Simulation summary

Crystal & Space group & Case & Functional & Result & measured \\
\hline
delafossite LaCuO2 & R-3m & +1.5% biaxial strain in the (0001) plane & PBE & theoretical bandgap 2.35 eV & - \\
kesterite Cu$_{2}$ZnGeSe$_{4}$ & - & - & PBEsol & a-axis lattice constant 5.572 Å; cell length c 11.08 Å; crystal density 5.611 g/cc; average nearest-neighbor distance 2.392 Å; minimum first-shell distance around Zn 2.438 Å; longest Zn–X distance (X = first-shell neighbor) 2.438 Å & a = 5.61 Å (X-ray diffraction); Cu2ZnGeSe4 (stannite, I-42m): density = 5.549 g/cm³ (300 K, X-ray) \\
VN & Fm$\bar{3}$m & at 9 GPa & AM05 & theoretical bandgap 0.00 eV & VN (NaCl type, Fm-3m) at ambient pressure: band gap = 0 eV (a metal, no gap) \\
In$_{3}$AlO$_{6}$ & R3 & -0.8% biaxial strain in the (0001) plane & LDA & lattice strain perpendicular to the (0001) planes 0.788 % & - \\